Calculated properties

At the GFN1-xTB (tight binding) level, cubic Ga$_4$NP$_3$ in #215 shows a volume of 20.1 Å³ per atom. Experiment gives unstrained FeZr2 (I4/mcm) a volume of 19.01 Å³/atom (diffraction). At the DFT (PBEsol) level, tetragonal FeZr$_2$ in #140 (+1.5% uniaxial strain along [100]) shows a volume of 18.0 Å³ per atom. At the DFT (PBE) level, tetragonal CCd$_2$Mn$_6$N in #123 shows a near-E$_F$ spin polarization of -24.57 % and a largest atomic spin magnetic moment of 3.145 Bohr magnetons. Measurements on GaP (F-43m) find a smallest direct gap of 2.77 eV (298 K, spectroscopic ellipsometry). At the GW (G0W0@LDA) level, zinc-blende GaP in F-43m shows a computed smallest direct gap of 2.646 eV. According to r2SCANh, GeSnO3 in Amm2 has a computed E$_{gap}$ of 2.20 eV. At the PET-MAD-S 1.6 (machine-learned potential) level, cubic Au$_2$Na in #227 (remark: without LO-TO splitting) shows an ω$_{max}$(Γ) of 198 cm-1. At the mBJ level, tetragonal Ge$_2$O$_6$TiZr in #107 shows a computed smallest direct gap of 3.333 eV. According to r2SCAN meta-GGA, monoclinic AgCuZr$_4$ in #12 has a shortest Cu–X distance (X in the first shell) of 2.888 Å and a longest Cu bond length in the first coordination shell of 3.264 Å.